Computed values

[PBEsol] CaTi2O4 (No. 63), point defect Na_Ti, 12.5% Na doping: average DOS within approximately ±0.4 eV of the Fermi level = 0.335 states/eV per atom
[PBEsol] TaH2 (Fm-3m), (111) surface, 15.6 Å film: specific surface energy = 1.27 J/m²
[HSE06] Sr5MgIn4 (No. 123), (1 1 0) facet, t_film = 8.6 Å: average DOS within approximately ±0.2 eV of the Fermi level = 0.681 states/eV per atom
[r2SCAN] Ca4Pd4As3P (No. 42): ρ_calc = 5.547 g/cc, mean nearest-neighbor separation = 2.640 angstrom, cell parameter a = 8.255 angstrom, b = 8.393 angstrom, lattice parameter c = 14.55 angstrom, avg. distance from As to its 3 NNs = 2.454 angstrom
[AM05] La2CuSi2 (No. 12), point defect Sn_Si (3-fold site), 1/12 substitution: average DOS within approximately ±0.4 eV of the Fermi level = 0.646 states/eV per atom
[r2SCAN-L] Rh4PdAl5 (No. 123), neutral point defect V_Rh (site 1 of 2), 40-atom supercell: average DOS within approximately ±0.4 eV of the Fermi level = 0.320 states/eV per atom
[WC] BeZn2Hg2Te5 (No. 6) (remark: doubtful: it includes the strain energy of another functional's geometry): E_f = -0.22 eV/atom
[PBEsol] FrCdI3 (No. 12): volume = 46.6 Å^3/atom
[vdW-DF3-opt2] SrZn2Al5 (Immm), (010) surface, 14.6 Å film: average DOS within approximately ±0.2 eV of the Fermi level = 0.370 states/eV per atom
[r2SCAN] TaNb4Cu4Si4 (I4/m), Zn substituting for Cu, 1 in 8: cell parameter a = 10.18 angstrom, lattice parameter c = 3.602 angstrom, ⟨d_NN⟩ (dopant site, 12-fold coordination) = 2.672 angstrom, change in cell volume per atom = 0.582 %
[HSE06] K3NO3 (No. 108), point defect Sr_K (6-fold site), 16.7% Sr doping (remark: doubtful): computed largest energy gap near the Fermi level = 1.574 eV
[PBEsol] HfFePtAl (No. 216), point defect Ga_Al, 1/8 substitution: substitutional energy = 0.49 eV
[r2SCAN] rock salt plutonium monoantimonide, (0 0 1) facet, t_film = 12.3 Å: specific surface energy = 0.55 J/m²
[DD-r2SCANH] titanium trisulfide (TiS3) (No. 11), point defect Pb_S (site 3 of 3), 1/24 substitution: computed largest energy gap near the Fermi level = 0.469 eV, computed energy gap between occupied and unoccupied states = 0.469 eV, total spin magnetic moment of the cell = 2 μB, max. atomic spin moment m_s = 0.495 μB; vs lab value: undoped TiS3 (P21/m): band gap = 0.9 eV (77 K, photocurrent spectroscopy)
[PBEsol] BaVSn2F8 (No. 2), (0 1 0) facet, t_film = 16.5 Å: electron affinity = 2.45 eV
[PBEsol] Zn5SeTe4 (No. 119): Debye temperature derived from elastic moduli = 232.1 K